Calculated properties

[LDA] C₅P₄ [No. 161] (remark: doubtful: it relaxed to a cell whose proportions differ from the given one's by over 8%): cell volume per atom = 17 Å³/atom
[MACE-MPA-0 (machine-learned potential)] zircon-type ScVO₄, at 6 GPa: cell volume per atom = 12 Å³/atom; vs experiment: ScVO4 (I41/amd) at ambient pressure: volume = 11.79 Å³/atom (296 K, diffraction)
[rVV10] ordered SnS₀.₅Te₁.₅ [No. 164]: cell volume per atom = 32 Å³/atom
[HSE12s] TiMo5 [P-1]: cell volume per atom = 15 Å³/atom